[transition-state theory on rev-vdW-DF2//r²SCAN+rVV10] α-cristobalite SiO2(101) with an F coverage of 4.9 nm⁻², ligand transfer F* + AlCl2(CH3) → Cl* + AlFCl(CH3), which hands Cl to a top Si atom (originally bonded to 3 O and 1 F), 1.63 nm² cell (remark: r2SCAN+rVV10 missed its lab check on barriers; a higher saddle may lie on the way; the products lie above the transition state): log10 of the rate per vacant site in s⁻¹ for barrier crossing from the gas phase, 1 Torr and 150 °C = -4.5, log10 of the rate per vacant site in s⁻¹ for barrier crossing from the gas phase, 1 Torr and 250 °C = -3.7, log10 of the rate per vacant site in s⁻¹ for barrier crossing from the gas phase, 1 Torr and 350 °C = -3.0, base-10 logarithm of the forward rate constant in s⁻¹ at 150 °C, with the adsorbed state as the initial state = 2.2, base-10 logarithm of the forward rate constant in s⁻¹ at 250 °C, with the adsorbed state as the initial state = 4.0, base-10 logarithm of the forward rate constant in s⁻¹ at 350 °C, with the adsorbed state as the initial state = 5.3
[r2SCAN meta-GGA] β-gallia, substitutional Cl on the O site, in its lowest form at each charge (remark: not checked against measurements): relaxation volume for q = +1, EF at the VBM = 9.7 Å³, V_rel (q = +1, EF = CBM) = 16.9 Å³, change in formation energy per unit tensile biaxial strain in the (001) plane for charge state +1 with the Fermi level at the valence band maximum = -102 meV/%, ∂E_form/∂ε for [100] uniaxial loading with free lateral relaxation, tensile strain positive, charge +1, Fermi energy at the VBM = -5 meV/%
[rev-vdW-DF2] Al(N(CH3)2)2Cp adsorbed on the Al/Sc-terminated Al3Sc(111) surface: d(C–N) in the adsorbate = 1.48 Å, r_max(C–C), adsorbate-internal bonds = 1.47 Å, d(Al–C) in the adsorbate = 2.11 Å
[LAK ΔSCF on r²SCAN geometries] amorphous InGaZnO4 with a low mass density of 5.53 g cm⁻³, Ga atom (neighbours O at 1.80, 1.80, 1.88 and 1.91 Å; nearest metal Zn at 2.97 Å; 2.62 Å from the defect) at an O vacancy (charge +2; the missing O was bonded to 2 In and 1 Ga; nearest metals In at 2.1 Å, In at 2.5 Å, Ga at 2.6 Å, Ga at 3.2 Å and Zn at 3.6 Å) (remark: not checked against measurements; a learned potential made the glass; includes a lasting rearrangement of the glass; without the cell's charged background, about 0.2 eV higher per unit of positive charge): gallium 2p core-level binding energy minus its mean value in the film without defects = 0.13 eV
[a collision-limit estimate on ωB97M-V//PBE0-D3(BJ)] the gas-phase reaction InMe2(OtBu) → InMe(OtBu) + Me (remark: not checked against measurements): log10 of the upper-bound first-order rate constant (s⁻¹) in the high-pressure limit at 200 °C = -10.9, log10 of the upper-bound first-order rate constant (s⁻¹) in the high-pressure limit at 300 °C = -5.9, log10 of the upper-bound first-order rate constant (s⁻¹) in the high-pressure limit at 400 °C = -2.3
[RPBE on rescaled PBEsol geometries] nickel monoaluminide (Pm-3m), step (edge ∥ [011]) on the (100) surface (Al termination), unreconstructed, one layer high, from the vicinal (3 -1 1) surface with terraces 6.1 Å wide, lowest-energy edge termination in PBEsol at midway chemical potentials, whose least coordinated atom is Al with 7 neighbours, with 1 fewer Al atom per period than the crystal and its terraces would have (remark: the same calculation in r2SCAN+rVV10 missed its lab check): ledge energy per edge period with μ at the mean of its pure-element bounds = 195 meV, step formation energy β per unit length (chemical potentials halfway between the elemental limits) = 47.2 meV/Å, step formation energy per period in the Ni-rich limit (μ_Ni of pure Ni) = -450 meV, step formation energy per period in the Al-rich limit (μ_Al of pure Al) = 839 meV
[r²SCAN+rVV10] thin-film Al0.67Sc0.33N(0001) capacitor (wurtzite phase, SrO-terminated SrNbO3(001) electrodes, short-circuited), 8 cation planes thick, ordered alloy with zigzag chains of the rarer cation, cubic perovskite SrNbO3 strained to fit the film, abrupt single-domain model, planes counted from the interface that the polarization points away from (remark: not checked against measurements; an electrode reconstructed): out-of-plane polar cation–anion displacement δz in cation plane 7 = 0.36 Å, out-of-plane polar cation–anion displacement δz in cation plane 8 = 0.25 Å
[r²SCAN-D4//ωB97X-D3(BJ)] the gas-phase dissociative ionization e⁻ + SnMe3(CH2SiMe3) → SnMe3 + CH2SiMe3⁺ (rearranged) + 2 e⁻ (remark: not checked against measurements): thermochemical threshold Eth(0 K) = 9.29 eV
[PBEsol on rescaled r²SCAN geometries] titanium disilicide (Fddd), Br interstitial defect, Br takes a site of Si and pushes that atom out, under 1 bar of Br2, if no compound forms (remark: not checked against measurements): common logarithm of the equilibrium Br-to-host atom ratio in solid solution at 100 °C = -57.4, common logarithm of the equilibrium Br-to-host atom ratio in solid solution at 400 °C = -34.0, common logarithm of the equilibrium Br-to-host atom ratio in solid solution at 800 °C = -23.1
[optB88-vdW//rev-vdW-DF2] the reaction CH2N* → CH2* + N* on Al-terminated RuAl(100) (remark: the same calculation in rev-vdW-DF2 missed its lab check): activation energy from the adsorbed reactant = 1.69 eV
[r²SCAN+rVV10] Sn(NMe2)4 adsorbed on Si(100)-(2×1), with one Cl on each dimer atom, coverage 0.85 per nm², intact (remark: the gap nearly closes, so it's sensitive to the cell and method; at best metastable, as a reacted form is lower in r2SCAN+rVV10): d_min(N_ads···Cl_surf), nonbonded = 3.04 Å
[r²SCAN+rVV10//PBE0-D3(BJ)] gas-phase reaction NbCl4 → NbCl3 + Cl (remark: not checked against measurements): molar reaction enthalpy at 298 K = 417.0 kJ/mol
[r²SCAN ΔSCF on r²SCAN+rVV10 geometries] distorted cubic TaN(100) without adsorbates, O atom (bonded to H and C, and to Ta of the surface) of intact adsorbed HCOOH, coverage 0.65 per nm² (remark: its lab check passed, but had no case like this; the thin slab distorts; the surface is metastable, as it has a lower form; the slab is probably too thin, so it may be 0.4 eV off; at best metastable, as a reacted form is lower): O 1s binding energy (referenced to the Fermi level, calibrated to one measured line) = 533.61 eV
[r²SCAN + Boltzmann transport (3- and 4-phonon scattering)] w-aluminum nitride, averaged over directions (remark: only informally compared with measurements): κL (300 K, isotopically pure) = 345 W/(m K)
[RPBE//rev-vdW-DF2] the reaction Mo((CH3)3CN)2(N(CH3)2)2* → Mo(CH3C(CH2)(CH3)N)((CH3)3CN)(N(CH3)2)2* + H* on Mo(110) precovered with 3.4 C2H5 per nm², 1.75 nm² cell (remark: the layer rearranges into a higher form than its reference, and a lower one may exist): transition-state energy relative to the gas-phase reactant = 3.93 eV, TS energy shift, covered minus clean surface, gas-referenced = 3.41 eV
[RPBE] MoIr3 (P63/mmc): cell length a = 5.5586 Å, unit-cell edge length c = 4.4307 Å [observed: a = 5.487, c = 4.385 Å (polycrystal, X-ray powder diffraction)]
[r²SCAN ΔSCF on HSE06 geometries] amorphous HfO2 capped with amorphous La2O3, O atom (bonded to 3 Hf at 2.17 to 2.24 Å and 1 La at 2.50 Å; 0.8 Å into the amorphous HfO2 from the interface) in a stack (remark: atoms' shifts narrowly missed their lab check; one small model of the interface; includes this model's interface dipole): O 1s binding energy shift relative to the average inside the amorphous La2O3 = 1.27 eV
[rev-vdW-DF2//r²SCAN+rVV10] amorphous Si2N2O surface with 1.7 NH2/nm², 3.4 OH/nm² and 3.4 NH/nm², etch step (*NH)2(*O)SiF + HF(g) + H2O(g) → (*NH)(*O)SiF2 + *NH2 + H2O(g) (HF breaking the Si-N back bond, with H2O as the proton's relay), at the Si that starts bonded to F at 1.59, O at 1.64, N at 1.69 and N at 1.71 Å, whose 1.71 Å bond breaks, 1.18 nm² cell (remark: r2SCAN+rVV10 missed its lab check on barriers; its edge-sharing tetrahedra may be unusually reactive; one patch of a glass that a learned potential made; one site of one small amorphous model; the surface is metastable, as it has a lower form): energy barrier from the adsorbed reactants to the transition state = 0.77 eV, ΔETS vs. isolated reactants = -0.37 eV, reverse barrier from the adsorbed products = 1.30 eV
[PBEsol on r²SCAN+rVV10 geometries] TiO2 (anatase, 16 f.u.) with 2 of the Ti sites occupied by B and 1 of the O sites vacant, lowest arrangement found, stress-free, space group P-1, the ideal anatase cell's axes a ≤ b (remark: this method missed its lab check): electronic dielectric constant along a = 6.01, bb component of the electronic dielectric tensor = 5.69, optical-frequency dielectric constant for E ∥ c = 5.54
[r²SCAN-D4//ωB97X-D3(BJ)] electron-impact cracking of SbCl2 gas to SbCl⁺ + Cl + 2e⁻ (remark: not checked against measurements): thermochemical threshold Eth(0 K) = 11.74 eV
[r2SCAN meta-GGA] NiSi (Pnma), neutral Si vacancy (remark: not checked against measurements): defect formation energy with the Si chemical potential set to bulk Si = 1.65 eV
[LAK on r²SCAN geometries] amorphous indium-gallium oxide (2:1 In:Ga), O atom (neighbours Ga at 1.86 Å (which has 4 O), In at 2.22 Å (5 O), In at 2.24 Å (6 O); 2.43 Å from the defect) at an O vacancy (charge +1; the missing O was bonded to 2 In and 2 Ga; nearest metals In at 1.8 Å, Ga at 2.0 Å, In at 2.3 Å, Ga at 2.8 Å and Ga at 3.4 Å) (remark: not checked against measurements; a learned potential made the glass; it may ionize in a larger cell; this form is never the stable one in HSE06): ¹⁷O isotropic hfcc = -85.0 MHz, principal ¹⁷O HFCC (smallest in magnitude) = -74.0 MHz, principal value of A(¹⁷O) with the second-largest magnitude = -74.0 MHz, largest-magnitude ¹⁷O A-tensor principal component = -106 MHz
[B2GP-PLYP-D3(BJ)//ωB97X-D3(BJ)] gas-phase dissociative electron attachment e⁻ + GaH(OMe)2 → GaH(OMe)⁻ + OCH3 (remark: not checked against measurements): thermochemical threshold Eth(0 K) = 2.50 eV
[transition-state theory with Eckart tunneling on CCSD(T)//ωB97X-D3(BJ)] silyl-transfer reaction Ga(CH3)3 + SiH2Cl2 → Ga(SiHCl2)(CH3)2 + CH4 in the gas phase (remark: not checked against measurements; its basis overbinds saddles with such heavy atoms, so the barrier is probably too low): log₁₀ of the rate coefficient in cm³ molecule⁻¹ s⁻¹ at 100 °C in the high-pressure limit = -33.6, log₁₀ of the rate coefficient in cm³ molecule⁻¹ s⁻¹ at 200 °C in the high-pressure limit = -29.7, log₁₀ of the rate coefficient in cm³ molecule⁻¹ s⁻¹ at 300 °C in the high-pressure limit = -27.0, log₁₀ of the rate coefficient in cm³ molecule⁻¹ s⁻¹ at 400 °C in the high-pressure limit = -25.1